PET-OMat-S (machine-learned potential) run on CsCl-type ScRu finished: cell volume per atom = 16.6 Å³/atom [experiment: volume = 16.43 Å³/atom (diffraction)]
rev-vdW-DF2 run on GaSb3S3Te3 (Pm), -0.5% uniaxial strain along [010] finished: cell volume per atom = 27.5 Å³/atom
PBEsol run on Ni3RhPt2 (P3m1) finished: cell volume per atom = 12.8 Å³/atom
PBEsol run on B3Al5As3Sb5 (R3m) finished: cell volume per atom = 22.7 Å³/atom
PET-OMat-S (machine-learned potential) run on CrPt (P4/mmm), under uniaxial strain of -3% in the [001] direction finished: cell volume per atom = 13.4 Å³/atom
r²SCAN run on ordered PbSi0.6Ge0.4 (Cm) finished: cell volume per atom = 30.3 Å³/atom
r²SCAN run on Ta2CrRu (Fm-3m) finished: cell volume per atom = 15.2 Å³/atom
PBEsol run on B7N3P3As (Imm2), under uniaxial strain of +0.8% in the [001] direction finished: cell volume per atom = 9.3 Å³/atom
r²SCAN run on In3Ga3Al4P6Bi4 (Cm) finished: cell volume per atom = 26.3 Å³/atom
OFR2 run on Cd3BN3 (P4/mmm) finished: cell volume per atom = 13.4 Å³/atom
r²SCAN run on Ag2CuF4 (Cmce) finished: cell volume per atom = 15.4 Å³/atom
GAM run on AgPS2 (P4mm) finished: cell volume per atom = 20.4 Å³/atom
PBEsol run on ordered AlP0.25As0.75 (Amm2) finished: cell volume per atom = 22.3 Å³/atom
r²SCAN run on HfZrV6Ge4 (Amm2), (001)-plane biaxial strain: -2.4% finished: cell volume per atom = 14.9 Å³/atom
PBEsol run on BaSrRu2O6 (P3m1) finished: cell volume per atom = 13.9 Å³/atom
rVV10 run on C14H10 (P21), at 4 GPa (remark: doubtful: the cell isn't fully relaxed) finished: cell volume per atom = 8.0 Å³/atom [experiment: C14H10 (P21) at ambient pressure: volume = 10.09 Å³/atom (diffraction)]
r2SCAN+D3(BJ) run on InGa7Se5S3 (P3m1), (0001)-plane biaxial strain: -4.5% finished: cell volume per atom = 22.4 Å³/atom
PBEsol run on ScHf2Fe9 (R-3m) finished: cell volume per atom = 12.9 Å³/atom
PBEsol run on Ba2Cu2Cr2TeS5 (Pm) finished: cell volume per atom = 21.0 Å³/atom
PBEsol run on KLaP (Imm2), at a pressure of 6 GPa finished: cell volume per atom = 25.1 Å³/atom
EAM (force field) run on AgCu7 (P-6m2), at a pressure of 6 GPa finished: cell volume per atom = 13.2 Å³/atom
rVV10 run on CHI3 (P63), at 8 GPa finished: cell volume per atom = 22.1 Å³/atom
MS0 run on PbZn2S3 (P3m1) finished: cell volume per atom = 23.9 Å³/atom
PBEsol run on CaMo2O4 (I41/amd) finished: cell volume per atom = 11.4 Å³/atom